Calculated properties

compound & space group & system & functional & remark & result & measured \\
\hline
zinc-blende AlP & F-43m & -1% biaxial strain in the (110) plane & PBEsol & - & volume 20.3 Å³ per atom & - \\
L12 MnPt$_3$ & - & at 6 GPa & PBEsol & - & volume 14.2 Å³ per atom & MnPt3 (Pm-3m) at ambient pressure: volume = 14.80 Å³/atom (diffraction) \\
Se & R$\bar{3}$ & - & r2SCAN+D3(BJ) & - & density 4.806 g/cm³; mean distance to the nearest neighbour 2.367 Å; lattice constant a 11.25 Å; shortest distance from Se to another atom 2.367 Å & density = 4.71 g/cm³ (rhombohedral Se6), a = 11.362, c = 4.429 Å (rhombohedral Se6 (cyclohexaselenium), 293 K, X-ray diffraction) \\
CaPb$_3$I$_8$ & - & 2D slab, under an in-plane biaxial strain of +3% & RPBE & - & energy relative to the unstrained cell 6.469 meV/atom; mean in-plane stress, positive in tension 0.492 N/m & - \\
GeS & - & 2D slab & revPBE & - & calculated band gap 1.96 eV & - \\
SnTiI$_8$ & P2 & - & LDA & - & hole mass (harmonic mean over directions) 0.560 m_e & - \\
W2TiReS8 & P3m1 & +2% uniaxial strain along [11-20] & PBEsol & - & largest spin moment on one atom 0.323 μB & - \\
PtTi & P4/mmm & - & PBEsol & - & density of states within about 0.4 eV of the Fermi level 1.126 states/eV per atom & - \\
CdSnO$_2$ & P4/nmm & - & r2SCAN+rVV10 & - & volume 15.9 Å³ per atom & - \\
Cs$_2$CdPbBr$_6$ & P4/mmm & ε$_{biax}$ = +3% in the (100) plane, all other strains zero & r2SCAN & - & mean distance to the nearest neighbour 3.074 Å; shortest distance from Cd to its first shell of neighbours 2.727 Å; longest distance from Cd to its first shell of neighbours 2.987 Å & - \\
K$_2$GeBr$_6$ & Fm$\bar{3}$m & - & HSE06@PBE & - & calculated smallest direct gap 1.539 eV & - \\
Cu3Au-type MnZn$_3$ & - & - & PBE & not the ground state; without LO-TO splitting & highest zone-center phonon 223 cm⁻¹ & - \\
klockmannite CuSe & P6$_3$/mmc & - & LDA & - & volume 19.1 Å³ per atom & volume = 19.31 Å³/atom (diffraction) \\
Cd6S2SeTe3 & Cm & - & PBE & doubtful: it includes the strain energy of another functional's geometry & formation energy -0.50 eV per atom & - \\
ordered MoS$_{1.5}$Se$_{0.5}$ & P$\bar{3}$m1 & 20% unlike-species pairs, P$\bar{3}$m1 ordering & LDA & doubtful: it includes the strain energy of another functional's geometry & formation energy -1.06 eV per atom & - \\
Sb$_2$CoAlO$_6$ & Pmm2 & - & rev-vdW-DF2 & doubtful: the gap is so narrow that the bands may be inverted & electron effective mass 3.86 electron masses & - \\